BiSb3S6 (R3m, #160); LAK; hole mass (harmonic mean over directions): 0.279 m_e
Zn3S2Se (P3m1), -2.4% biaxial strain in the (11-20) plane; HSE06@PBE; theoretical band gap: 2.50 eV
Cs2TlBiBr6 (P4/mmm, #123), P4/mmm configuration, 33% heteroatomic pairs; PET-OMAD-S (machine-learned potential); energy relative to the Fm-3m order: 64.54 meV/atom
wurtzite aluminum arsenide, uniaxial strain ε = +1.5% along [1-100]; CHGNet 0.3.0 (machine-learned potential); volume: 23.6 Å³ per atom; vs measured: unstrained AlAs (F-43m): volume 22.67 Å³/atom (diffraction)
TaMo (P4/nmm, #129); DFT-PBE; density of states within about 0.2 eV of the Fermi level: 0.603 states/eV per atom; mean Fermi velocity: 7.064 10⁵ m/s; Drude plasma energy (mean over directions): 7.300 eV; Drude plasma energy (in the basal plane): 7.461 eV; Drude plasma energy (along c): 6.968 eV; resistivity times mean free path, ρλ (mean over directions): 7.362 10⁻¹⁶ Ω m²
HfZrSiGe (Pm), -1% biaxial strain in the (001) plane; LAK; density of states within about 0.2 eV of the Fermi level: 0.280 states/eV per atom
MoP (P-6m2), at 2.5 GPa; DFT-PBE; density of states within about 0.2 eV of the Fermi level: 0.396 states/eV per atom; mean Fermi velocity: 6.122 10⁵ m/s
Sc3AlN4 (R-3m, #166), (10-10) plane strained biaxially by +0.75%; DFT-PBEsol; energy relative to the unstrained cell: 1.590 meV/atom; mean in-plane stress, positive in tension: 3.517 GPa
Sn2Ge2SSe3 (Pm, #6); rev-vdW-DF2; lattice constant a: 4.414 Å; lattice constant b: 3.990 Å; lattice constant c: 11.26 Å; density: 5.459 g/cm³; mean distance to the nearest neighbour: 2.639 Å; β of the conventional cell: 90.23 °
Sn3ZrS4Se4 (P-3m1, #164), keeping the Sn3GeS4Se4 lattice; r2SCAN+D3(BJ); mean distance to the nearest neighbour: 2.614 Å; mean distance from the Zr site to its 6 nearest neighbours: 2.565 Å
TaNbO5 (P2_1/m, #11), strained +2.25% in shear between [001] and [010]; optB88-vdW (remark: doubtful); hole mass (harmonic mean over directions): 2.355 m_e
hafnium tetrachloride (HfCl4) (P2/c, #13); DFT (LDA); volume: 24.6 Å³ per atom; vs measured: volume 27.35 Å³/atom (diffraction)